At the r²SCAN level, rhombohedral ZnTiWO₆ (space group R3) shows an atomic volume of 11.5 Å3/atom. According to r²SCAN, trigonal ScAl₂C₂ (space group P-3m1) has an atomic volume of 11.6 Å3/atom. According to vdW-DF-cx, rhombohedral SrAg₄Sb₂ (space group R-3m) has an atomic volume of 22.6 Å3/atom. Experimentally, SrAg4Sb2 (R-3m) has a volume of 23.19 Å³/atom (295 K, diffraction). At the r2SCAN+D4 level, monoclinic WMo₂S₆ (space group Cm) shows an atomic volume of 18.2 Å3/atom. At the HSE06 level, tetragonal ThOSe (space group P4/nmm) shows an atomic volume of 19.0 Å3/atom. Measurements on it find a volume of 18.88 Å³/atom (100 K, diffraction). At the r²SCAN level, cubic Ra₂YNbO₆ (space group Fm-3m) shows an atomic volume of 15.6 Å3/atom. At the HSE06 level, rhombohedral Rb₂HfSb₂O₆ (space group R-3m) shows an atomic volume of 18.6 Å3/atom. At the r²SCAN level, monoclinic Cu₂CdB₂O₆ (space group P2₁/c) shows an atomic volume of 11.0 Å3/atom. Measurements on it find a volume of 10.79 Å³/atom (diffraction). According to r²SCAN, tetragonal Li₂SrTa₂O₇ (space group I4/mmm) has an atomic volume of 11.8 Å3/atom. In experiments on Li2SrTa2O7 (I4/mmm), the volume is 11.83 Å³/atom (diffraction). According to r²SCAN, Sb4O5 (space group Imm2) has an atomic volume of 20.9 Å3/atom. According to r2SCAN+rVV10, orthorhombic NaCaTaSeS₃ (space group Pnma) has an atomic volume of 26.7 Å3/atom. According to r2SCAN+rVV10, cubic Cs₂TlBiBr₆ (space group Fm-3m) has an atomic volume of 41.2 Å3/atom. According to r2SCAN+D4, rhombohedral Al₂CF₂ (space group R3m) has an atomic volume of 11.8 Å3/atom. At the r²SCAN level, Na3PO2S2 (space group Pnma) shows an atomic volume of 18.2 Å3/atom. Experiment gives Na3PO2S2 (Pbca) a volume of 18.17 Å³/atom (diffraction). According to r²SCAN, cubic SrYRh₄ (space group F-43m) has an atomic volume of 18.2 Å3/atom. According to PBEsol, cubic LiCa (space group Pm-3m) has an atomic volume of 30.6 Å3/atom.